Computed values

| Crystal | Symmetry | Theory | V/N [Å3/atom] | experiment |
|---|---|---|---|---|
| YSc2In2N5 | Imm2 | PET-OMAD-S+D3(BJ) (machine-learned potential) | 12 | - |
| Al$_8$Cu$_2$IrPt | P422 | GGA-PBE | 16 | - |
| Hf$_2$S$_6$Zr | C2/m | PET-OMat-S+D3(BJ) (machine-learned potential) | 22 | - |
| monoclinic dilithium carbonate | - | MACE-MPA-0 (machine-learned potential) | 10 | volume 9.74 Å³/atom (diffraction) |
| Cd$_2$SeTe$_2$Zn | Imm2 | Stillinger-Weber (force field) | 30 | - |
| MnFeCo6Pt2Ni6 | I-42m | MACE-MPA-0 (machine-learned potential) | 12 | - |
| AsO$_4$P | Pnma | PBE+D3(BJ) | 13 | volume 12.71 Å³/atom (diffraction) |
| HfSiO$_4$ (hafnium(IV) silicate) | F-43m | MACE-MPA-0+D3(BJ) (machine-learned potential) | 23 | HfSiO4 (I41/amd): volume 10.73 Å³/atom (diffraction) |
| CaNPZr | R3m | GGA-PBE | 17 | - |
| bcc molybdenum | - | optB88-vdW | 16 | volume 15.57 Å³/atom (diffraction) |
| Lu2PtCoSb2 | R3m | MACE-MPA-0 (machine-learned potential) | 22 | - |
| CrSb$_2$Ti | P-3m1 | GGA-PBEsol | 20 | - |
| GeS$_2$Se$_2$Sn | C2 | MACE-MPA-0 (machine-learned potential) | 29 | - |
| Fe$_6$Ge$_3$LiSi | R3m | GGA-PBEsol | 12 | - |
| CdS$_4$Zn$_3$ | P-43m | PET-OMat-S+D3(BJ) (machine-learned potential) | 21 | - |
| Cs4CdPb3Br12 | Im-3m | GGA-PBEsol | 39 | - |
| AuAg2 | P-3m1 | EAM (force field) | 17 | - |
| Ba$_2$N (dibarium nitride) | R-3m | r²SCAN | 35 | volume 35.03 Å³/atom (293 K, diffraction) |
| SnGe2Si5 | Amm2 | GGA-PBEsol | 22 | - |
| SrPb3 | Pm-3m | r²SCAN | 31 | SrPb3 (P4/mmm): volume 30.84 Å³/atom (diffraction) |
| PbSSnTe | Pmmn | r²SCAN | 29 | - |
| CoCu$_5$S$_8$ | R-3m | r²SCAN | 16 | - |
| η-AuSn$_4$ | Ccce | PET-OMat-S (machine-learned potential) | 26 | AuSn4 (Aea2): volume 24.84 Å³/atom (diffraction) |
| rhombohedral scandium(III) fluoride | R-3c | DFT-LDA | 16 | ScF3 (Pm-3m): volume 16.15 Å³/atom (300 K, diffraction) |